LaNiGa (P21/c): theory against experiment

Volume: lab: 20.64 Å³/atom (diffraction) | calculated: PBE 20.92 Å³/atom; r2SCAN 20.76 Å³/atom; r²SCAN+rVV10 20.4 Å³/atom